Within PBEsol, KBaScGe₂O₇ (Cc, monoclinic) is found to have a V/N of 14 Å³/atom.

Within r2SCAN, ordered Mg₀.₅Cd₀.₅F₂ (P2/c, monoclinic) is found to have a V/N of 13 Å³/atom.

In the lab, TaPd2 (Immm) shows a volume of 15.36 Å³/atom (diffraction). Within r2SCAN, TaPd₂ (Immm, orthorhombic) is found to have a V/N of 16 Å³/atom.

BeSi₂O₅ (Ccc2, orthorhombic) was studied in r2SCAN, where its V/N equals 12 Å³/atom.

ZrAsTe (Immm) was studied in r²SCAN+rVV10, where its V/N equals 24 Å³/atom.

Within r2SCAN, Sr₃H₄(BH₄)₂ (Immm, orthorhombic) is found to have a V/N of 11 Å³/atom.

LaCoSi (P4/nmm, tetragonal) was studied in r²SCAN+rVV10, where its V/N equals 20 Å³/atom.

ErScOS₂ (P4/nmm, tetragonal) was studied in r2SCAN, where its V/N equals 18 Å³/atom.

Within r2SCAN, ZnBeAlF₇ (P2₁/m, monoclinic) is found to have a V/N of 11 Å³/atom.

CuNbMoS₄ (Pm, monoclinic) was studied in r2SCAN, where its V/N equals 18 Å³/atom.

Measurements on SbAsO3 (P21/c) find a volume of 16.22 Å³/atom (diffraction). Within rev-vdW-DF2, stibioclaudetite (SbAsO₃) is found to have a V/N of 16 Å³/atom.

Within PBE, MnP-type ruthenium monophosphide is found to have a V/N of 14 Å³/atom.

YNiAl4 (Cmcm) was studied in r2SCAN, where its V/N equals 17 Å³/atom.

TaSe2Cl2 (P-1) was studied in r²SCAN+rVV10, where its V/N equals 24 Å³/atom.

CaPd₃ (Pnma, orthorhombic) (no spin) was studied in r2SCAN, where its V/N equals 18 Å³/atom.

Within r2SCAN, YZr₃AlGe₃ (Pmm2, orthorhombic) is found to have a V/N of 20 Å³/atom.

KPbBiF₆ (Imm2, orthorhombic) was studied in r2SCAN, where its V/N equals 17 Å³/atom.

Rh₂PdPt (R3m, rhombohedral) was studied in r2SCAN, where its V/N equals 14 Å³/atom.

When ThAu2 (P6/mmm) is measured, the volume is 22.25 Å³/atom (diffraction). Within r2SCAN, ThAu₂ (P6/mmm, hexagonal) is found to have a V/N of 23 Å³/atom.

Within r2SCAN, ErNiBi₂ (P4/nmm, tetragonal) is found to have a V/N of 24 Å³/atom.

ScAl₃O₆ (R3, rhombohedral) was studied in r2SCAN, where its V/N equals 9 Å³/atom.

LaPtCuSn₂ (P4/nmm, tetragonal) was studied in r2SCAN, where its V/N equals 22 Å³/atom.

Within r2SCAN, Ta₂In₂C (P3̄m1, trigonal) is found to have a V/N of 17 Å³/atom.

NiInSbO6 (P312) was studied in r²SCAN+rVV10, where its V/N equals 11 Å³/atom.

Within r²SCAN+rVV10, Tl₂Sn₂S₃ (C2/c, monoclinic) is found to have a V/N of 27 Å³/atom.

In the lab, CdUO4 (Cmmm) shows a volume of 14.09 Å³/atom (diffraction). Within r²SCAN+rVV10, CdUO4 (Cmmm) is found to have a V/N of 14 Å³/atom.

Zr₂CCl₂ (R3̄m, rhombohedral) was studied in vdW-DF3-opt2, where its V/N equals 18 Å³/atom.

ThCr2Si2-type BaPd2As2 (I4/mmm) (no spin) was studied in r2SCAN, where its V/N equals 21 Å³/atom.

Y₃MgNi₂Cu (Pmmn, orthorhombic) was studied in r2SCAN, where its V/N equals 21 Å³/atom.

BaCaSb (I4/mmm, tetragonal) was studied in r²SCAN+rVV10, where its V/N equals 37 Å³/atom.

Within r2SCAN, Sr₃Sn₄Se₇ (P1, triclinic) is found to have a V/N of 30 Å³/atom.

tetragonal double perovskite Sr₂GaSbO₆ was studied in rev-vdW-DF2, where its V/N equals 12 Å³/atom.